DFT results

Q: What does DFT (LDA) give for the (100) surface of In5P2As2Sb (space group I-4m2) (6.4 Å film)?
A: The CBM depth below vacuum is 4.9 eV.

Q: What does DFT-PBE give for ScBr2Cl (space group #6) (remark: doubtful: it relaxed to a cell whose proportions differ from the given one's by over 8%)?
A: The orientationally averaged effective hole mass (harmonic average) is 0.721 m_0.

Q: What does DFT-r2SCAN give for a B2 cobalt monoaluminide(110) slab (t_film = 8.0 Å)?
A: The workfunction is 4.9 eV.

Task: estimate the DFT-PBEsol result for CrMo3C2N2 (space group #164) (remark: doubtful).
Answer: density of states within about 0.4 eV of the Fermi energy 0.387 states/eV per atom

Q: What does DFT-PBEsol give for a Na2MnCl4(010) slab (space group #55) (t_film = 5.9 Å)?
A: The CBM depth below vacuum is 3.3 eV.

Q: What does DFT-PBEsol give for a freestanding sheet of zirconium(I) bromide (space group #166) (1-layer-thick film) (remark: doubtful: it includes the strain energy of another functional's geometry)?
A: The formation energy per atom is -1.2 eV atom⁻¹.

Q: What does r2SCAN+D3(BJ) give for a freestanding sheet of GeAsSe (space group #52) (2-layer-thick film)?
A: The CBM depth below vacuum is 3.8 eV.

Q: What does DFT-PBEsol give for a NiTi2(111) slab (space group #225) (t_film = 16.9 Å)?
A: The density of states within about 0.2 eV of the Fermi energy is 1.780 states/eV per atom.

Task: estimate the HSE03 result for a hafnium(IV) oxide(100) slab (space group #29) (t_film = 10.5 Å) (remark: doubtful: the cells may differ in a second way, such as a distortion that only some of them made, so their differences needn't come from the stated change).
Answer: computed direct band gap 5.338 eV
In experiments on bulk HfO2 (monoclinic, P21/c), the smallest direct gap is 5.61 eV (powder, 300 K, diffuse reflectance).

Q: What does LAK give for a sheet of α-SnSe (space group Pnma) (4 layers)?
A: The CBM depth below vacuum is 3.3 eV.
Experimentally, SnSe (orthorhombic (GeS-type, Pnma)) has an electron affinity of 4.03 eV ((100) face, photoemission plus optical absorption).

Task: estimate the PET-OMat-S (machine-learned potential) result for a B20 cobalt monogermanide(001) slab (space group #198) (t_film = 9.1 Å).
Answer: surface energy σ 1.3 J m-2

Task: estimate the DFT-PBE result for Ti2MoSi6 (space group #21).
Answer: a 4.710 Å, lattice parameter b 8.166 Å and c-axis length 6.515 Å

Q: What does MACE-MPA-0 (machine-learned potential) give for MoRu2IrO8 (space group #6)?
A: The average volume per atom is 11 A^3/atom.

Q: What does DFT-PBE give for the (010) surface of Cd5SeTe4 (space group R3m) (4.6 Å film)?
A: The mean nearest-neighbor separation is 2.731 Å, the separation of the film's two opposite outermost atomic planes is 2.917 Å and the minimum nearest-neighbour distance is 2.604 Å.

Task: estimate the AM05 result for Sn substituting for Al (4-fold site) in a sheet of CuAl2S4 (1 in 8) (remark: doubtful: it includes the strain energy of another functional's geometry).
Answer: substitution energy E_sub 2.1 eV

Q: What does DFT-r2SCAN give for a (111) slab of columbium (~8 Å thick)?
A: The density of states within about 0.2 eV of the Fermi energy is 1.256 states/eV per atom.

Task: estimate the PBE+D3(BJ) result for an epsilon-Au3In(100) slab (t_film = 4.7 Å).
Answer: workfunction 4.5 eV

Q: What does r2SCAN+rVV10 give for a freestanding sheet of BiSbTe3 (space group #11) (2-layer-thick film)?
A: The valence band maximum below the vacuum level is 4.9 eV.

Task: estimate the DFT-PBEsol result for a (10-10) slab of zirconium(III) nitride (~8 Å thick).
Answer: workfunction 3.4 eV

Q: What does TPSS give for WIrO4 (space group #14)?
A: The density of states within about 0.4 eV of the Fermi energy is 0.470 states/eV per atom.

Task: estimate the DFT-PBE result for a neutral N vacancy (site 7 of 8) in Sn2Ge3SiN8 (space group Pm) (28-atom cell) (remark: doubtful).
Answer: total magnetization of the cell 0.297 μB and largest atomic spin magnetic moment 0.075 μB

Task: estimate the DFT (LDA) result for a freestanding sheet of Ti3GeS4Se4 (remark: doubtful).
Answer: workfunction 5.8 eV

Task: estimate the vdW-DF-C09 result for HfCoSi (space group #44) (ε_biaxial = -0.75%, strain plane (110) in the ordered-cell basis).
Answer: largest atomic spin magnetic moment 0.292 μB

Task: estimate the PET-OMat-S (machine-learned potential) result for Cd2HgS2Se (space group #156) (remark: without LO-TO splitting).
Answer: highest phonon wavenumber at q = 0 (without LO–TO splitting) 269 1/cm

Task: estimate the PET-OMAD-S+D3(BJ) (machine-learned potential) result for Al3GaTeSe3 (space group #8).
Answer: average volume per atom 25 A^3/atom

Task: estimate the HSEsol result for the (0001) surface plane of 4H diamond (carbon) (space group #194) (16.5 Å thick hydrogen-passivated film).
Answer: computed bandgap 3.1 eV
In experiments on bulk C (diamond, Fd-3m), the band gap is 5.5 eV (300 K).

Task: estimate the DFT-r2SCAN result for scandium orthotantalate (space group #119).
Answer: a 3.933 Å, c-axis length 10.28 Å, crystallographic density Dx 6.057 g/cm³, mean nearest-neighbor separation 1.994 Å and avg. distance from Ta to its 6 NNs 1.987 Å

Q: What does DFT-PBEsol give for SnGe2SiO8 (space group #44)?
A: The a is 6.253 Å, the lattice parameter b is 6.371 Å and the c-axis length is 5.852 Å.

Q: What does DFT-PBE give for the Na_Hg^{0} defect in Na2HgO2 (space group #139) (25-site supercell, all Δμ = 0 relative to the elemental phases)?
A: The defect formation energy is 0.9 eV.

Q: What does DFT-HSE06 give for an ordered Sc0.5Ga0.5N(11-20) slab (space group #156) (t_film = 10.2 Å)?
A: The computed bandgap is 2.9 eV.

Task: estimate the DFT-r2SCAN result for a rock-salt scandium(III) nitride(001) slab (t_film = 6.8 Å).
Answer: CBM depth below vacuum 3.1 eV

Q: What does DFT-r2SCAN give for Sb substituting for S (3-fold site) in a sheet of Bi2S3 (1 in 18) (remark: doubtful)?
A: The CBM depth below vacuum is 4.9 eV.